DFT results

PBEsol gives Rh (space group I4/mmm) a V/N of 13.8 Å³/atom. When Rh (Fm-3m) is measured, the volume is 13.75 Å³/atom (diffraction).
HSE06 gives pyrite-type silica (space group Pa-3, No. 205) (at p = 3 GPa) a V/N of 7.2 Å³/atom. Experiment gives SiO2 (P3221) at ambient pressure a volume of 12.57 Å³/atom (diffraction).
r2SCAN gives MoW2N3 (space group R32, No. 155) a V/N of 10.1 Å³/atom.
PBEsol predicts that Lu3AlN (space group Pm-3m, No. 221) has a V/N of 19.3 Å³/atom.
MS1 predicts that geikielite (magnesium titanate) (space group R-3, No. 148) has a V/N of 10.3 Å³/atom. Measurements on it find a volume of 10.26 Å³/atom (diffraction).
r2SCAN gives MnFeAl3 (space group Cmcm, No. 63) (remark: doubtful) a V/N of 13.4 Å³/atom.
HSE06 gives Mg2Y3In (space group P-3m1, No. 164) a V/N of 27.0 Å³/atom.
r²SCAN+rVV10 gives MgIn3Sc4Ni2 (space group Amm2, No. 38) a V/N of 19.7 Å³/atom.
r2SCAN predicts that ScAuF4 (space group P4/mmm, No. 123) has a V/N of 13.0 Å³/atom.
LDA gives NiAs-type BaO (space group P63/mmc) a V/N of 19.6 Å³/atom.
HSE06+D3(BJ) predicts that Zr3SSe3Te2 (space group P3m1, No. 156) has a V/N of 24.8 Å³/atom.
B1WC predicts that ZnAlBS4 (space group I-4, No. 82) has a V/N of 18.3 Å³/atom.
r2SCAN predicts that Na2PtS2 (space group Cmc21) has a V/N of 20.0 Å³/atom.
LAK predicts that reidite (zirconium silicate) has a V/N of 10.1 Å³/atom. Measurements on it find a volume of 9.81 Å³/atom (diffraction).
vdW-DF-C09 gives A15 V3Pd a V/N of 13.5 Å³/atom. In experiments on it, the volume is 13.96 Å³/atom (diffraction).
LDA gives Ni2Ge (dinickel germanide) (space group P63/mmc, No. 194) a V/N of 11.2 Å³/atom.
HISS gives SnSi2Ge2O9 (space group C2) a V/N of 11.9 Å³/atom.
SevenNet-l3i5+D3(BJ) (machine-learned potential) predicts that CaClI (space group C2/m, No. 12) ([001] axis strained uniaxially by -1.5%) has a V/N of 33.4 Å³/atom.
MACE-MPA-0 (machine-learned potential) gives TaVWRu (space group P4mm) a V/N of 15.5 Å³/atom.
PET-MAD-S 1.6 (machine-learned potential) gives Rb3Sc3TeSe5 (space group Cm) a V/N of 28.7 Å³/atom.
r2SCAN gives Ti2Rh4SiGe (space group Cmmm, No. 65) (+1.5% isotropic strain within the (001) plane) a V/N of 14.1 Å³/atom.
PBEsol predicts that Cs4AuHCl2 (space group P2/m, No. 10) ([010] axis strained uniaxially by +1%) has a V/N of 40.4 Å³/atom.
rMS-RPBEl gives Zr3Ti3Ge2Si (space group P-62m, No. 189) a V/N of 18.0 Å³/atom.
r2SCAN predicts that InGaAl3Sb5 (space group R3m, No. 160) has a V/N of 30.4 Å³/atom.
PET-MAD-S 1.6+D3(BJ) (machine-learned potential) predicts that MgSe (magnesium selenide) (space group P42/mnm, No. 136) has a V/N of 27.0 Å³/atom.
r2SCAN gives BaCa3O4 (space group Pm-3m, No. 221) a V/N of 16.1 Å³/atom.
PBEsol+D3 predicts that InS (indium monosulfide) (space group R-3m, No. 166) has a V/N of 25.1 Å³/atom. Measurements on InS (Pnnm) find a volume of 23.29 Å³/atom (diffraction).
HSE06 predicts that MgZr2Rh (space group P4mm, No. 99) has a V/N of 19.5 Å³/atom.
r2SCAN gives CsCl-type ScRu a V/N of 16.4 Å³/atom. Experiment gives it a volume of 16.43 Å³/atom (diffraction).
WC predicts that KScS2 (space group R-3m, No. 166) has a V/N of 22.4 Å³/atom. Experimentally, KScS2 (R-3m) has a volume of 22.76 Å³/atom (292 K, diffraction).
HSE06 predicts that Ti2AlC (space group R3m, No. 160) has a V/N of 13.7 Å³/atom.
PBEsol predicts that Ca2N2S (space group C2/c) (+0.8% uniaxial strain along [010]) has a V/N of 16.9 Å³/atom.